Simulation summary

When Y2TiAlO6 (#123) is calculated with HSEsol, the net spin moment is 0.09 Bohr magnetons per atom.
When Rb4CdNi3F12 (#166) is calculated with r²SCAN, the net spin moment is 0.30 Bohr magnetons per atom.
We ran WC on nickeline (nickel monoarsenide) (#194) (fixed MnAs cell) and found that its net spin moment is 0.00 Bohr magnetons per atom.
When V3MnAu4O12 (Cm) is calculated with PBE+U, the net spin moment is 0.25 Bohr magnetons per atom.
When FeCo3 (Pm-3m) is calculated with PBE, the net spin moment is 1.86 Bohr magnetons per atom.
When Co3Ag3Sn2 (#25) (+2% biaxial (100) strain at constant perpendicular cell length) is calculated with PBE (remark: doubtful: the k-mesh, or the interpolation on it, may be too coarse), the net spin moment is 0.60 Bohr magnetons per atom.
When Ba2AsVO6 (P4/mmm) is calculated with HSE06, the net spin moment is 0.08 Bohr magnetons per atom.
We ran revPBE on hexagonal Fe3Sn (FM ordering) and found that its net spin moment is 1.74 Bohr magnetons per atom. In experiments on Fe3Sn (P63/mmc), the saturation moment per atom is 1.7 μB (single crystal, 2 K, SQUID magnetometry).
We ran PBEsol on a sheet of chromium ditelluride (CrTe2) (remark: not the ground state) and found that its net spin moment is 0.79 Bohr magnetons per atom.
We ran PBE+U on NaGdTiO4 (#57) and found that its net spin moment is 1.00 Bohr magnetons per atom.
When Ti2TaCo6Al3 (Pmm2) (+1.5% biaxial strain in the (001) plane) is calculated with PBEsol, the net spin moment is 0.05 Bohr magnetons per atom.
When VMoSTe3 (P3m1) is calculated with HSEsol, the net spin moment is 0.17 Bohr magnetons per atom.
We ran PBEsol on TaMnP (#129) and found that its net spin moment is 0.51 Bohr magnetons per atom.
When Co15Al4 (P4/mmm) (-2% biaxial strain in the (001) plane) is calculated with PBEsol, the net spin moment is 1.10 Bohr magnetons per atom.
We ran LDA+U on Mn2ZrWO8 (#38) and found that its net spin moment is 0.67 Bohr magnetons per atom.
We ran PBE on Sc2MnS4Cl2 (#139) (sheared by +2.25% between the [110] and [001] axes) and found that its net spin moment is 0.33 Bohr magnetons per atom.